When Ta₄Ti₂C₃N₃ (P6̄2m, hexagonal) is calculated with SevenNet-l3i5 (machine-learned potential) (remark: without LO-TO splitting), the maximum zone-center phonon frequency (no LO-TO splitting) is 717 cm^-1.

We ran MACE-MPA-0 (machine-learned potential) on GeSnO₃ (Amm2, orthorhombic) (remark: without LO-TO splitting) and found that its maximum zone-center phonon frequency (no LO-TO splitting) is 671 cm^-1.

When MgZnGe2O6 (Cm) is calculated with rigid-ion Morse (force field) (remark: without LO-TO splitting), the maximum zone-center phonon frequency (no LO-TO splitting) is 888 cm^-1.

When AlB₃N₂P₂ (Amm2, orthorhombic) is calculated with GFN1-xTB (tight binding) (remark: doubtful: it relaxed to a cell whose proportions differ from the given one's by over 8%; without LO-TO splitting), the maximum zone-center phonon frequency (no LO-TO splitting) is 835 cm^-1.

When aluminum arsenide (F4̄3m, cubic) (cell parameters taken from AlP) is calculated with PBEsol (remark: without LO-TO splitting), the maximum zone-center phonon frequency (no LO-TO splitting) is 402 cm^-1. Experiment gives unstrained AlAs (zinc blende, F-43m) a highest zone-centre phonon of 363 cm⁻¹ (Raman).

When ordered GeS₀.₅Se₀.₅ (R3̄m, rhombohedral) is calculated with PBE (remark: without LO-TO splitting), the maximum zone-center phonon frequency (no LO-TO splitting) is 192 cm^-1.

We ran r2SCAN on vacancy-ordered double perovskite rubidium hexachlorostannate (Fm3̄m, cubic) (uniaxial strain ∥ [110]: -1.5%) (remark: without LO-TO splitting) and found that its maximum zone-center phonon frequency (no LO-TO splitting) is 309 cm^-1. Experimentally, unstrained Rb2SnCl6 (Fm-3m) has a highest zone-centre phonon of 318.2 cm⁻¹ (single crystal, 295 K, Raman).

We ran r2SCAN on a nanosheet of ScSbSeTe₂ (strained +4% along both in-plane axes) (remark: without LO-TO splitting) and found that its maximum zone-center phonon frequency (no LO-TO splitting) is 227 cm^-1.

When rock-salt TiN (Fm-3m) (+2% uniaxial strain along [001]) is calculated with r²SCAN+D3(BJ)-ATM (remark: without LO-TO splitting), the maximum zone-center phonon frequency (no LO-TO splitting) is 537 cm^-1.

We ran PET-OMat-S (machine-learned potential) on ordered Ga₀.₂₅Al₀.₇₅Sb₀.₅As₀.₅ (Pm, monoclinic) (uniaxial ε_[010] = +2%, ε⊥ = 0) (remark: without LO-TO splitting) and found that its maximum zone-center phonon frequency (no LO-TO splitting) is 333 cm^-1.

When Sc2O3 (R-3c) (-1% uniaxial strain along [0001]) is calculated with PBEsol (remark: without LO-TO splitting), the maximum zone-center phonon frequency (no LO-TO splitting) is 640 cm^-1. In experiments on unstrained Sc2O3 (Ia-3), the highest zone-centre phonon is 669 cm⁻¹ (powder, Raman).

When ordered Sn₁.₅Ge₀.₅SiN₄ (Pm, monoclinic) is calculated with MACE-MPA-0 (machine-learned potential) (remark: without LO-TO splitting), the maximum zone-center phonon frequency (no LO-TO splitting) is 878 cm^-1.

We ran rigid-ion Morse (force field) on ordered Mg₀.₅Zn₀.₅Al₂O₄ (Cm, monoclinic) (remark: without LO-TO splitting) and found that its maximum zone-center phonon frequency (no LO-TO splitting) is 865 cm^-1.

When BiSbSTe₂ (R3m, rhombohedral) is calculated with PET-OMat-S+D3(BJ) (machine-learned potential) (remark: without LO-TO splitting), the maximum zone-center phonon frequency (no LO-TO splitting) is 196 cm^-1.

We ran LDA on gallium(II) sulfide (R3̄m, rhombohedral) (remark: without LO-TO splitting) and found that its maximum zone-center phonon frequency (no LO-TO splitting) is 364 cm^-1. When GaS (3R rhombohedral R-3m) is measured, the highest zone-centre phonon is 362 cm⁻¹ (film, Raman).

When SbTaO₄ (Cmmm, orthorhombic) is calculated with PBEsol (remark: without LO-TO splitting), the maximum zone-center phonon frequency (no LO-TO splitting) is 719 cm^-1.

We ran PBEsol on ε-titanium hydride (+0.5% (110) biaxial strain) (remark: without LO-TO splitting) and found that its maximum zone-center phonon frequency (no LO-TO splitting) is 1369 cm^-1.

When Rh2Co3Cu3Al8 (Pmm2) is calculated with PET-OMat-S (machine-learned potential) (remark: without LO-TO splitting), the maximum zone-center phonon frequency (no LO-TO splitting) is 384 cm^-1.

We ran PBE on FeCo₂Sn₃ (Cmmm, orthorhombic) (remark: doubtful; without LO-TO splitting) and found that its maximum zone-center phonon frequency (no LO-TO splitting) is 251 cm^-1.

When ordered Ga₀.₄Al₀.₆P₀.₈As₀.₂ (R3m, rhombohedral) is calculated with GFN1-xTB (tight binding) (remark: without LO-TO splitting), the maximum zone-center phonon frequency (no LO-TO splitting) is 423 cm^-1.

We ran SevenNet-l3i5+D3(BJ) (machine-learned potential) on ordered Cd₀.₅Zn₀.₅Se₀.₅Te₀.₅ (Pmm2, orthorhombic) (-2.4% biaxial strain in (100), no Poisson relaxation) (remark: without LO-TO splitting) and found that its maximum zone-center phonon frequency (no LO-TO splitting) is 209 cm^-1.

When Cu₂AuIn (F4̄3m, cubic) (P = 8 GPa) is calculated with SevenNet-l3i5 (machine-learned potential) (remark: without LO-TO splitting), the maximum zone-center phonon frequency (no LO-TO splitting) is 160 cm^-1.

We ran PBEsol on hexagonal diamond Sn (P63/mmc) (-2% biaxial strain in the (11-20) plane) (remark: without LO-TO splitting) and found that its maximum zone-center phonon frequency (no LO-TO splitting) is 192 cm^-1. In experiments on unstrained Sn (beta-Sn, body-centred tetragonal, I41/amd), the highest zone-centre phonon is 125.1 cm⁻¹ (300 K, Raman scattering).

When B1 zirconium nitride is calculated with PET-MAD-S 1.6 (machine-learned potential) (remark: without LO-TO splitting), the maximum zone-center phonon frequency (no LO-TO splitting) is 476 cm^-1.